Within PBEsol, As2 K2 Li1 Rb3 (space group R-3m) is found to have a V/N of 33.5 Å³ per atom.
Ba2 Cu1 O3 (space group Immm) (biaxial ε∥ = +1.2%, (001) plane) was studied in PET-OMat-S (machine-learned potential), where its V/N equals 17.9 Å³ per atom.
Magnéli phase W₁₈O₄₉ was studied in PBEsol, where its V/N equals 13.2 Å³ per atom. As measured, it has a volume of 13.16 Å³/atom (diffraction).
Ir1 Mn1 Zn4 (space group C2/m) (+1% strain applied along the [100] axis) was studied in SevenNet-0 (machine-learned potential), where its V/N equals 13.7 Å³ per atom.
Within PBEsol, Br5 Li2 Ni1 (space group Cm) (biaxial ε∥ = +0.8%, (010) plane) is found to have a V/N of 24.6 Å³ per atom.
C₁₈H₈B₂N₄O₄ (space group P-1) (under 1 GPa pressure) was studied in CHGNet 0.3.0+D3(BJ) (machine-learned potential), where its V/N equals 9.8 Å³ per atom. Experiment gives C18H8B2N4O4 (P-1) at ambient pressure a volume of 11.64 Å³/atom (173 K, diffraction).
As1 Hg1 P1 (space group I2₁2₁2₁) was studied in PET-OMat-S (machine-learned potential), where its V/N equals 25.7 Å³ per atom.
SiC (space group P-4m2) (+0.5% biaxial strain in the (001) plane) was studied in r²SCAN, where its V/N equals 10.7 Å³ per atom. Experimentally, unstrained SiC (24-layer polytype, R3m) has a volume of 10.37 Å³/atom (diffraction).
Within HSE06, Cd1 Se3 Te1 Zn3 (space group Ima2) is found to have a V/N of 26.0 Å³ per atom.
Within PBEsol, Si1 Ti1 (space group Cmmm) (+1.5% strain applied along the [001] axis) is found to have a V/N of 14.2 Å³ per atom.
Within PET-OMat-S (machine-learned potential), BaCa3S4 (space group Cmmm) (Cmmm order) is found to have a V/N of 26.0 Å³ per atom.
Ca1 O6 Sr1 Zr2 (space group P4/mmm) was studied in PBEsol, where its V/N equals 14.0 Å³ per atom.